[GLLB-SC] In₂PAs (P3m1): calculated smallest valence-to-conduction band gap at the same k-point = 0.854 eV
[HSE06 hybrid DFT] diphosphorus pentaselenide (Fdd2), -2.4% biaxial strain in the (100) plane: calculated smallest valence-to-conduction band gap at the same k-point = 1.266 eV
[DFT (PBE)] Ga₄P₃As (Amm2), at 1.5 GPa: calculated smallest valence-to-conduction band gap at the same k-point = 1.235 eV
[DFT (PBE)] rubidium hydroxide (Cmcm), +2% biaxial strain in the (001) plane, other dimensions held: calculated smallest valence-to-conduction band gap at the same k-point = 2.813 eV
[PBEsol+D3(BJ)] B₃P₂As (P3m1): calculated smallest valence-to-conduction band gap at the same k-point = 2.592 eV
[HSE06 hybrid DFT] AsPN₂I₄ (Cm): calculated smallest valence-to-conduction band gap at the same k-point = 2.091 eV
[PBE0] TlInClBr (P4mm), -1% uniaxial strain along [001]: calculated smallest valence-to-conduction band gap at the same k-point = 3.014 eV
[DFT (PBEsol)] sphalerite (zinc(II) sulfide), +2% biaxial strain in the (001) plane: calculated smallest valence-to-conduction band gap at the same k-point = 1.922 eV [measured: unstrained ZnS (zincblende, F-43m): band gap 3.85 eV (19 K, measured value quoted from literature)]
[HSE06@PBE] Cd₄Zn₂S₃Se₃ (P3m1), +1.5% biaxial strain in the (0001) plane: calculated smallest valence-to-conduction band gap at the same k-point = 1.454 eV
[PW91] perovskite-type rubidium niobate (Amm2): calculated smallest valence-to-conduction band gap at the same k-point = 3.433 eV
[HSE06 hybrid DFT] potassium niobium oxide (Pm3̄m): calculated smallest valence-to-conduction band gap at the same k-point = 3.340 eV
[DFT-LDA] BaMn₂Bi₂ (I4/mmm) (remark: doubtful: the gap is so narrow that the bands may be crossed or inverted): calculated smallest valence-to-conduction band gap at the same k-point = 0.258 eV
[HSE06@PBE] SnSi₂Ge₃ (Imm2), -3% uniaxial strain along [010]: calculated smallest valence-to-conduction band gap at the same k-point = 1.072 eV
[r2SCANh] orthorhombic barium titanium oxide: calculated smallest valence-to-conduction band gap at the same k-point = 3.768 eV [measured: BaTiO3 (tetragonal, P4mm): smallest direct gap 3.05 eV (single crystal, 298 K, from k^2 extrapolation, optical absorption edge)]
[PBE0@PBE] SnGeSi₂O₈ (Immm), +2% uniaxial strain along [100], other dimensions held: calculated smallest valence-to-conduction band gap at the same k-point = 4.931 eV
[HSE06 hybrid DFT] Ba₂SbVO₆ (Amm2): calculated smallest valence-to-conduction band gap at the same k-point = 4.136 eV
[r2SCAN meta-GGA] MgZnO₂ (P4/mmm): calculated smallest valence-to-conduction band gap at the same k-point = 3.703 eV [measured: MgZnO2 (alloy, P63mc): band gap 4.5 eV (film)]
[HSE06 hybrid DFT] SnPbSTe (R3m): calculated smallest valence-to-conduction band gap at the same k-point = 1.771 eV
[HSE06@PBE] TlBiS2 (R-3m), at 1.5 GPa: calculated smallest valence-to-conduction band gap at the same k-point = 0.743 eV [measured: TlBiS2 (R-3m) at ambient pressure: band gap 0.4 eV]
[GW (G0W0 from LDA)] Al₂AsSb (P3m1): calculated smallest valence-to-conduction band gap at the same k-point = 0.576 eV
[PBE0] La4MgOS6 (P63mc), +3% uniaxial strain along [0001]: calculated smallest valence-to-conduction band gap at the same k-point = 4.597 eV
[HSE03] ScAlN₂ (P3m1): calculated smallest valence-to-conduction band gap at the same k-point = 4.153 eV
[DFT-LDA] scandium mononitride (P6₃mc), on the lattice of InN: calculated smallest valence-to-conduction band gap at the same k-point = 2.825 eV [measured: unstrained ScN (rock-salt, Fm-3m): smallest direct gap 2.1 eV]
[HSE06@PBE] SiGe3C4 (P-43m), +3% biaxial strain in the (111) plane: calculated smallest valence-to-conduction band gap at the same k-point = 2.301 eV